crystal & space group & system & functional & remark & result & observed \\
\hline
YTiGe & P4/nmm & - & GGA-PBEsol & - & density of states within about 0.4 eV of the Fermi level 1.060 states/eV per atom & - \\
Nb3Fe2Pd & P4/mmm & - & HSEsol & - & density of states within about 0.4 eV of the Fermi level 0.628 states/eV per atom; spin polarisation near the Fermi level 21.92 %; largest spin moment on one atom 2.776 μB & - \\
trigonal ordered GeS$_{0.5}$Se$_{1.5}$ & P$\bar{3}$m1 & - & rVV10 & - & density of states within about 0.4 eV of the Fermi level 0.428 states/eV per atom; shear modulus (Hill average) 15.46 GPa; Young's modulus (Hill average) 40.68 GPa; elastic constant C11 100.4 GPa; elastic constant C12 39.33 GPa; elastic constant C13 24.60 GPa & - \\
monoclinic Ta$_2$Nb$_7$ & C2/m & - & DFT-LDA & - & density of states within about 0.4 eV of the Fermi level 1.420 states/eV per atom & - \\
trigonal WRe$_2$O$_8$ & P$\bar{3}$m1 & - & DFT-LDA & - & density of states within about 0.4 eV of the Fermi level 0.340 states/eV per atom & - \\
orthorhombic ZrTiNbPd & Cmm2 & - & optPBE-vdW & - & density of states within about 0.4 eV of the Fermi level 1.004 states/eV per atom & - \\
rhombohedral Ge$_2$Si$_3$C$_2$ & R3m & at 4 GPa & DFT-LDA & - & density of states within about 0.4 eV of the Fermi level 0.148 states/eV per atom & - \\
orthorhombic Mg$_2$LaPd$_2$ & Fmmm & - & GGA-PBEsol & - & density of states within about 0.4 eV of the Fermi level 0.523 states/eV per atom & - \\
rhombohedral MgAl$_2$B$_6$ & R$\bar{3}$m & - & BEEF-vdW & - & density of states within about 0.4 eV of the Fermi level 0.104 states/eV per atom; energy of mixing from AlB2 and MgB2 in the P6/mmm structure -32.59 meV/atom & - \\
CrNiSe2 & P-31m & - & PBEsol+SOC & not the ground state & density of states within about 0.4 eV of the Fermi level 0.716 states/eV per atom; largest spin moment on one atom 2.950 μB; largest orbital moment on one atom, in size 0.016 μB & - \\
CaCd3O4 & Pm-3m & - & GGA-PBEsol & - & density of states within about 0.4 eV of the Fermi level 0.175 states/eV per atom; energy of mixing from CaO and CdO in the Fm-3m structure -13.76 meV/atom & - \\
cubic MnGa$_4$ & Im$\bar{3}$m & -1% biaxial strain in the (001) plane & r²SCAN & - & density of states within about 0.4 eV of the Fermi level 0.243 states/eV per atom; highest zone-centre vibration of the computed cell 349.0 cm⁻¹; largest spin moment on one atom 1.914 μB; energy relative to the unstrained cell 1.949 meV/atom; mean in-plane stress, positive in tension -1.855 GPa & unstrained MnGa4 (cubic PtHg4 type, Im-3m): ordered moment = 0.8 μB (for Mn, 1.5 K, neutron powder diffraction) \\
tetragonal W$_4$Nb$_7$Mo & I4/mmm & on the lattice of Ta4Nb7Mo & r²SCAN & - & density of states within about 0.4 eV of the Fermi level 0.882 states/eV per atom & - \\
L12 Ni$_3$Fe & Pm$\bar{3}$m & - & AM05 & - & density of states within about 0.4 eV of the Fermi level 0.910 states/eV per atom; spin polarisation near the Fermi level -61.03 %; largest spin moment on one atom 2.855 μB & ordered moment = 2.97 μB (Cu3Au type, for Fe, ordered, neutron diffraction) \\
tetragonal ordered Ti$_2$Sn$_{0.5}$Ge$_{0.5}$AsTe$_2$ & I$\bar{4}$2m & at 4.5 GPa & rVV10 & - & density of states within about 0.4 eV of the Fermi level 0.583 states/eV per atom & - \\
MoSSe & Pnma & on the lattice of ZrSSe & r2SCAN-L & - & density of states within about 0.4 eV of the Fermi level 0.907 states/eV per atom & - \\